DFT results

r2SCAN, for the best-conducting or the mean polarisation run on CaTl2Pb in P3121 finished: ħω_p of the lowest plasmon (most conductive polarisation or polarisation average) = 11.31 eV
phonons alone in r2SCAN, at 300 K run on LiMgIrZn in F-43m finished: electron λ_mfp (300 K, r2SCAN) = 19.2 nm
DFT-HSE06 run on pyrite-type ZnO2 finished: calculated band-gap energy = 4.5 eV; vs measured: ZnO2 (Pa-3): band gap = 4.5 eV (nanostructure, optical measurement)
DFT-r2SCAN run on sodium calcium zirconium fluoride (Na2CaZrF8) in #82 finished: net magnetization = 0.0 Bohr magnetons per atom
DFT-r2SCAN run on K2HfAs6O12 in #14 finished: volumetric mass density = 3.65 g/cm³, formation energy with respect to competing phases = -4 meV per atom, cohesion energy = 4.61 eV/atom
r2SCAN+rVV10 run on NaY2Po3 in #164 finished: cell volume per atom = 33 Å³/atom
r2SCAN+rVV10 run on zirconium titanium beryllium nitride (Zr2TiBeN) in #63 finished: net magnetization = 0.0 Bohr magnetons per atom
DFT-r2SCAN run on NiAuZn in P4mm finished: phonon-limited resistivity along the most conductive direction at 300 K = 7.23 uOhm cm, ratio of the resistivity along the least conductive direction to that along the most conductive = 1.10, electrical resistivity due to phonon scattering at 77 K, calculated with Ziman's formula and the r2SCAN functional = 1.52 uOhm cm, temperature coefficient of the phonon-limited resistivity at 300 K in r2SCAN = 0.349 % per K, τ_Drude (300 K, r2SCAN) = 18.2 fs, plasma energy ħω_p (r2SCAN) = 5.91 eV
r2SCAN+rVV10 run on BiSbCl4 in I4 finished: E_f = -0.9 eV/atom
Boltzmann transport with scattering in proportion to the density of states (r2SCAN's bands fitted to HSE06's, with spin-orbit coupling) run on lead telluride (PbTe) in #194, temperature: 600, bands: hse06 finished: Seebeck coefficient S at 600 K and zero doping for a scattering rate proportional to the density of states = -2 μV K⁻¹
GW (G0W0@r2SCAN) run on InBF4 in #160 finished: calculated band-gap energy = 8.0 eV
DFT-HSE06 run on ordered In0.5Ga0.5I in #38 finished: calculated band-gap energy = 1.7 eV